Q: What does PBEsol give for gamma-silicon nitride (biaxially strained by -1.5% in the (001) plane)?
A: The volume is 8.1 Å³ per atom.
Measurements on unstrained Si3N4 (P63/m) find a volume of 10.40 Å³/atom (295 K, diffraction).

Task: estimate the PET-OMat-S (machine-learned potential) result for NiCuZn2 (space group Pmmm) (-1.2% biaxial strain in the (010) plane).
Answer: volume 12.4 Å³ per atom

Q: What does MACE-MPA-0 (machine-learned potential) give for K4BiSbO5 (space group Amm2, orthorhombic)?
A: The volume is 23.2 Å³ per atom.

Q: What does r2SCAN give for SiSn (space group C2/c, monoclinic) (biaxially strained by +1% in the (001) plane)?
A: The volume is 27.1 Å³ per atom.